First-principles data

We ran mBEEF on Ta2VC3 (P-3m1) and found that its volume is 10.3 Å^3/atom.
When chalcopyrite ZnGeP₂ (I4̄2d) is calculated with DFT-HSE06, the calculated band-gap energy is 1.91 eV. Measurements on it find a band gap of 2.2 eV (chalcopyrite, 0 K, direct).
We ran SCAN on cubic intermetallic W₆IrNi (Pm3̄) (in the unit cell of Nb₆IrNi) and found that its density of states within about 0.2 eV of the Fermi energy is 1.171 states/eV per atom.
We ran DFT-PBEsol on Sc2InC (R3m) and found that its formation energy is -0.58 eV per atom.
When orthorhombic PbBiO₂Cl (Cmcm) is calculated with DFT-r2SCAN, the lowest optical phonon frequency at Γ (imaginary shown as negative) is 68.53 cm-1 and the average lattice thermal conductivity at 300 K is 2.614 W/mK.
When monoclinic intermetallic Pt₅Sn (C2/m) is calculated with DFT-r2SCAN, the cell length a is 4.866 Å, the lattice parameter b is 8.641 Å, the unit-cell parameter c is 4.811 Å, the calculated density is 18.95 g/cm³, the average nearest-neighbor distance is 2.801 Å and the β (conventional cell) is 108.6 deg.
We ran DFT-r2SCAN on wolframite InNbO₄ (at 8 gigapascals) and found that its volume is 11.6 Å^3/atom. In the lab, InNbO4 (P2/c) at ambient pressure shows a volume of 11.96 Å³/atom (diffraction).
We ran SevenNet-0 (machine-learned potential) on tetragonal niobium rhodium germanide (NbRh₃Ge₂) (P4/mmm) (remark: without LO-TO splitting) and found that its highest phonon wavenumber at q = 0 (without LO–TO splitting) is 185 cm-1.